DFT results

SnSSe in P3m1 by PBE+D3(BJ) → volume 24.0 Å³/atom
ordered ZnSn0.25Ge0.25Si0.5N2 in P1 by WC → volume 11.4 Å³/atom
InGaSSe in P63mc by PBE+D3(BJ) → volume 25.3 Å³/atom
zinc-blende aluminium phosphide by r2SCAN → volume 20.6 Å³/atom
ordered Ba0.5Ca0.5Ga4 in Cmmm by MACE-MPA-0 (machine-learned potential) → volume 22.2 Å³/atom
Ta2NbCo3Ge2Si in Amm2 by SevenNet-l3i5 (machine-learned potential) → volume 14.0 Å³/atom
gamma-CuTi-type TiAg by EAM (force field) → volume 17.7 Å³/atom [expt.: TiAg (P4/mmm): volume 17.17 Å³/atom (diffraction)]
AlB3N4 in P-43m by PET-OMAD-S (machine-learned potential) → volume 7.0 Å³/atom
MgTa2O6 in P42/mnm by PBE → volume 11.7 Å³/atom [expt.: volume 11.38 Å³/atom (diffraction)]
ordered BiGa0.5Al0.5Sb2 in I-42m by r2SCAN → volume 36.0 Å³/atom
HfSi in P63/mmc by PBE → volume 20.1 Å³/atom [expt.: HfSi (Pnma): volume 16.97 Å³/atom (diffraction)]
Cs3Cd2PbF9 in P-3m1 by PET-MAD-S 1.6+D3(BJ) (machine-learned potential) → volume 19.0 Å³/atom
Mg4SnSiO8 in F-43m by r2SCAN → volume 10.4 Å³/atom
dhcp copper by EAM (force field) → volume 11.9 Å³/atom [expt.: Cu (Fm-3m): volume 11.81 Å³/atom (diffraction)]
aluminum orthophosphate (AlPO4) in P2_1 by SevenNet-l3i5 (machine-learned potential) → volume 16.4 Å³/atom [expt.: AlPO4 (P3121): volume 12.89 Å³/atom (diffraction)]
TiBiRu2O6 in R3 by SevenNet-l3i5 (machine-learned potential) (remark: doubtful: it relaxed to a cell whose proportions differ from the given one's by over 8%) → volume 11.9 Å³/atom
MgVAsO6 in Cm by PBEsol → volume 12.4 Å³/atom
w-boron arsenide by PET-MAD-S 1.6 (machine-learned potential) → volume 13.7 Å³/atom [expt.: BAs (F-43m): volume 13.63 Å³/atom (diffraction)]
Co9Cu in Amm2 by MACE-MPA-0 (machine-learned potential) → volume 11.0 Å³/atom
ZrCo3B2 in P6/mmm by MACE-MPA-0 (machine-learned potential) → volume 10.3 Å³/atom [expt.: volume 10.39 Å³/atom (diffraction)]
RuNiSi4 in R-3m by PBEsol → volume 13.9 Å³/atom
GeSb2SeTe3 in R3m by rev-vdW-DF2 → volume 29.7 Å³/atom
Na2BrCl in P4/mmm by PET-OMAD-S (machine-learned potential) → volume 24.2 Å³/atom
C in Fd-3m by GFN1-xTB (tight binding) → volume 5.6 Å³/atom [expt.: volume 5.67 Å³/atom (323 K, diffraction)]